Calculated properties

When unstrained SnO2 (P42/mnm) is measured, the electron mass is 0.3 m_e (density-of-states). When tetragonal SnO2 (I4/m, #87) (-1.6% uniaxial strain along [001]) is calculated with vdW-DF-cx, the average electron effective mass is 0.29 mₑ. We ran LDA on monoclinic AsGaY2N4 (Pm, #6) and found that its theoretical lowest direct bandgap is 0.891 eV. We ran PBEsol on Ga3P2Sb (P2/m) (on the lattice of Ga3As2Sb) and found that its density of electronic states g(E) within roughly 0.4 eV on either side of the Fermi level is 0.504 states/eV per atom. We ran vdW-DF-cx on monoclinic ordered MoS0.75Te1.25 (Pm, #6) (+3% biaxial strain in the (001) plane, other dimensions held) and found that its density of electronic states g(E) within roughly 0.4 eV on either side of the Fermi level is 0.412 states/eV per atom. When Mg2FeVO6 (P4/mmm) is calculated with PBE, the density of electronic states g(E) within roughly 0.2 eV on either side of the Fermi level is 0.270 states/eV per atom, the spin polarisation near the Fermi level is -55.61 % and the maximum atom-resolved spin moment is 2.221 Bohr magnetons. When cubic Eu6Zn23Si (Fm-3m, #225) is calculated with PBE+U, the lattice constant a is 13.29 Å. When monoclinic TiMoN2O2 (C2/m, #12) (+1% biaxial strain in the (010) plane, other dimensions held) is calculated with GLLB-SC, the average electron effective mass is 1.22 mₑ. When monoclinic Al7P4As3 (Cm, #8) is calculated with PBEsol (remark: doubtful), the average electron effective mass is 0.31 mₑ. When monoclinic TaCrP8 (C2, #5) is calculated with PBEsol, the atomic volume is 15.8 Å³ per atom. When LaIr3 (R-3m) is calculated with optB88-vdW (remark: doubtful: the average over energy may be far from the value at the Fermi level itself, and can even change the other way), the density of electronic states g(E) within roughly 0.4 eV on either side of the Fermi level is 0.855 states/eV per atom. When cubic ordered Al0.75Ga0.25N (Pm-3m, #221) (+2.25% biaxial strain in the (001) plane, other dimensions held) is calculated with PBEsol, the frequency of the lowest Γ-point optical mode (negative values denote imaginary frequencies) is 200.2 cm⁻¹, the average electronic part of the relative permittivity is 6.043 and the directionally averaged long-wavelength refractive index is 2.458. Measurements on Ca3SnO (Pm-3m) find a volume of 22.59 Å³/atom (diffraction). When antiperovskite Ca3SnO (Pm-3m) is calculated with PBEsol, the atomic volume is 21.8 Å³ per atom. We ran SevenNet-0 (machine-learned potential) on rhombohedral Na2Li2TeSe (R3m, #160) and found that its enthalpy of formation is -1.02 eV per atom. Experiment gives GaP0.5As0.5 (alloy, F-43m) a smallest direct gap of 2.04 eV (polycrystal, 1e+17 carriers per cm³, 300 K, electroreflectance). We ran PBE on orthorhombic ordered GaP0.5As0.5 (Pmc2_1, #26) (+3.6% uniaxial strain along [010]) and found that its theoretical lowest direct bandgap is 0.518 eV. In experiments on unstrained LaAlO3 (Pm-3m), the volume is 11.11 Å³/atom (diffraction). We ran PBE on cubic LaAlO3 (Pm-3m) (+1% uniaxial strain along [001]) and found that its atomic volume is 11.1 Å³ per atom. When rhombohedral MgZnSi2O6 (R3, #146) is calculated with r²SCAN, the atomic volume is 8.9 Å³ per atom.